Computed values

SevenNet-0 (machine-learned potential) gives N substituting for S (site 1 of 2) in KS (P-62m) (1 in 18) a substitution energy E_sub of 2.49 eV.
BLYP gives Al4Fe5Si (P4/mmm) a magnetic moment per atom of 0.21 μ_B/atom.
r²SCAN gives the (100) Cu6MnPt2 surface (C2/m) (21.0 Å slab) (remark: not the ground state) a work function Φ of 4.28 eV.
GGA-PBEsol gives CuGa2LiSe4 (I-42m) an enthalpy of formation of -0.65 eV/atom.
GGA-PBEsol gives the (010) Co3CuNb2 surface (Ama2) (12.3 Å slab) a magnetic moment per atom of 0.14 μ_B/atom.
DD-r2SCANH predicts that the neutral La vacancy (site 2 of 4) in H-type La2O7Si2 (44 atoms per supercell) has a calculated maximum gap around the Fermi energy of 4.220 eV, a calculated occupied-unoccupied gap of 2.920 eV, a total magnetization of the cell of 3 μB and a largest local spin magnetic moment μ_spin of 0.701 μB.
r²SCAN gives the (110) AgZn4 surface (C2/m) (10.5 Å slab) a mean nearest-neighbour distance of 2.606 Å, a distance between the top and bottom atomic planes of the slab of 9.296 Å and a shortest interatomic contact of 2.538 Å.
r²SCAN gives Ge3La2Pt2Si (Amm2) a mean atomic volume of 20.8 Å^3/atom.
PET-OMat-S (machine-learned potential) gives a Pt-on-Si substitution in Nb3Si2 (P4/mbm) (1 of 12 replaced) a substitution energy E_sub of 0.42 eV.
GGA-PBEsol predicts that the (110) Hf5Pd3 surface (P4/mmm) (4.6 Å slab) has an E_surf of 1.88 J/m2.
Measurements on Al21Pt8 (I41/a) find a = 12.961, c = 10.676 Å (powder X-ray diffraction). r²SCAN predicts that Al21Pt8 (I41/a) has an a-axis length of 12.96 Å and a length of lattice vector c of 10.69 Å.
HSE predicts that a Zn-on-Al substitution in AlNi5 (Cmmm) (1 of 6 replaced) (remark: doubtful: it includes the strain energy of another functional's geometry) has a substitution energy E_sub of 1.29 eV.
r2SCAN+SOC gives the (100) GeRh2 surface (Pnma) (8.1 Å slab) (remark: doubtful: it includes the strain energy of another functional's geometry) an E_surf of 1.87 J/m2.
Experimentally, bulk O3SrTi (Pm-3m) has a smallest direct gap of 3.85 eV (spectroscopic ellipsometry at room temperature). r²SCAN gives the (10-11) O3SrTi surface (R-3) (13.3 Å slab) a calculated Eg (direct) of 4.124 eV.
r²SCAN gives a neutral P-on-Se antisite (site 4 of 4) in KPSe5Ti (P-1) (32-atom cell, chemical potentials of the pure elements) a defect formation energy of 1.74 eV.
r2SCAN+rVV10 gives a neutral Cs vacancy in Cs2Pt2NiSe4 (Fmmm) (36-atom cell, from the pure elements) (remark: doubtful: it includes the strain energy of another functional's geometry) a defect formation energy of 3.23 eV.
r²SCAN gives the neutral Sn vacancy (site 3 of 4) in GeO16SiSn12 (P3m1) (30-atom cell, chemical potentials of the pure elements) a defect formation energy of 3.60 eV.
HSE gives a neutral Al vacancy in In7Al (Fm-3m) (32-atom cell, Al-rich) (remark: doubtful: it includes the strain energy of another functional's geometry) a defect formation energy of -0.45 eV.
HSE06+D3(BJ) gives the neutral I vacancy (site 4 of 4) in I4Te (P-1) (30 atoms per supercell) a total magnetization of the cell of 1 μB and a largest local spin magnetic moment μ_spin of 0.371 μB.
r²SCAN gives the neutral Ti vacancy (13-fold site) in Co2IrTi3 (P4/mmm) (24 atoms per supercell) a mean density of states in a window of roughly ±0.4 eV centred on EF of 0.594 states/eV per atom, a degree of spin polarisation around EF of 49.22 % and a largest local spin magnetic moment μ_spin of 1.415 μB.
r2SCAN+rVV10 predicts that the neutral Ni vacancy in Co2Fe5Ni (Pm) (32 atoms per supercell) has a mean density of states in a window of roughly ±0.4 eV centred on EF of 0.609 states/eV per atom, a degree of spin polarisation around EF of -57.68 %, a total magnetization of the cell of 72.64 μB and a largest local spin magnetic moment μ_spin of 2.958 μB.
r2SCAN+SOC predicts that the (10-10) surface of Ta4Nb5 (P-3m1) (16.1 Å film) has a work function Φ of 3.84 eV.
r²SCAN gives AgPd14Rh (Amm2) an a-axis length of 9.090 Å, a cell length b of 5.531 Å and a length of lattice vector c of 9.589 Å.
HSE predicts that the (101) CuGa4Y5 surface (P4/mmm) (13.7 Å slab) has a mean density of states in a window of roughly ±0.2 eV centred on EF of 0.525 states/eV per atom.
GGA-PBEsol predicts that the (100) Co4Ni8Pt surface (C2/m) (7.8 Å slab) has a mean density of states in a window of roughly ±0.2 eV centred on EF of 1.345 states/eV per atom, a degree of spin polarisation around EF of -70.06 % and a largest local spin magnetic moment μ_spin of 1.971 μB.
r2SCAN+rVV10 predicts that the (100) AlCoNb surface (Pnma) (6.0 Å slab) has a mean density of states in a window of roughly ±0.2 eV centred on EF of 0.996 states/eV per atom.
rev-vdW-DF2 predicts that the (100) AlGaSb2 surface (Pca21) (15.0 Å slab) (remark: doubtful: it includes the strain energy of another functional's geometry) has an E_surf of 0.57 J/m2.
HISS gives the (010) surface of Ti2Ni2GeSi (Pmc21) (14.0 Å film) a work function Φ of 3.90 eV.
r2SCAN+rVV10 predicts that the neutral O vacancy (next to 1 Ru) in Ba3LiO9Ru2 (P-3m1) (30-atom cell, chemical potentials of the pure elements) has a defect formation energy of 2.98 eV.
r²SCAN predicts that the (10-10) D019 Ir3W surface (4.8 Å slab) has a calculated Eg of 0.00 eV.
HSEsol+SOC predicts that the (100) P3Y2Zr surface (I4/mmm) (5.8 Å slab) has a work function Φ of 3.75 eV.
LDA predicts that a Ga-on-Al substitution in AlCoHfRu (F-43m) (1 of 8 replaced) has a mean density of states in a window of roughly ±0.4 eV centred on EF of 0.268 states/eV per atom.